Computed values

## barium rhodium germanide (BaRh3Ge2) in #191
SevenNet-0 (machine-learned potential) results
c44: 55.58 GPa
Poisson's ratio νH in the Hill approximation: 0.350
polycrystalline longitudinal elastic wave velocity vl: 4.535 km/s
speed of sound (shear waves, polycrystal): 2.179 km/s
elastic Debye temperature θD: 274.5 K

## zinc mercury sulfide (Zn4HgS5) in #160
r2SCAN results
V/N: 20.7 Å3/atom

## hexagonal close-packed Ni
HSE06 results
remark: doubtful: the cell isn't fully relaxed
D(E) averaged from about 0.2 eV below to about 0.2 eV above EF: 0.732 states/eV per atom
spin polarisation near the Fermi level: -70.90 %
largest atomic spin magnetic moment: 0.887 μB
measured: Ni (Fm-3m): ordered moment = 0.6 μB (for Ni, reduced to saturation at 0 K)

## Ni2CuAl in Pmmm
PBEsol results
formation enthalpy: -0.37 eV atom⁻¹
measured: Ni2CuAl (alloy, Pm-3m): formation enthalpy = -155.6 kJ/mol (high-temperature direct reaction calorimetry)

## intermetallic ZrPdSn in #186
PBEsol+DMFT results
largest persistent d-electron local moment in the paramagnet: 0.022 μB
instantaneous d-shell moment (maximum over sites): 0.769 μB
ratio of the quasiparticle effective mass to the band mass: 1.009

## intermetallic SrCaPtAl in #160
r2SCAN results
V/N: 31.7 Å3/atom

## TlGa2AlAs4 in I-42m
r2SCAN+SOC results
formation enthalpy: -0.36 eV atom⁻¹

## hafnium niobium carbide (HfNbC) in #160
PBEsol results
bulk modulus B0: 183 GPa

## PTe in #139
r2SCAN results
remark: without LO-TO splitting
highest phonon wavenumber at q = 0 (without LO–TO splitting): 383 cm⁻¹

## titanium niobium germanide (TiNbGe) in #46
PBEsol+DMFT results
largest persistent d-electron local moment in the paramagnet: 0.119 μB
instantaneous d-shell moment (maximum over sites): 1.751 μB
ratio of the quasiparticle effective mass to the band mass: 1.145

## CaInO6I in #149
HSE06 results
theoretical minimum direct band gap: 4.385 eV

## Cd3MgSTe3 in #156
HSE06 results
theoretical electronic band gap: 1.39 eV

## MgGa2Se3Te in #1, uniaxial strain ε = +0.75% along [010]
r2SCAN results
low-frequency dielectric constant: 9.2

## Z phase (TaCrN)
PBEsol results
D(E) averaged from about 0.2 eV below to about 0.2 eV above EF: 0.354 states/eV per atom

## gallium tin selenide (GaSnSe3) in #162
r2SCAN+D3(BJ) results
V/N: 25.9 Å3/atom

## magnesium indium selenide (MgIn2Se4) in #111
HSE06 results
formation enthalpy: -0.88 eV atom⁻¹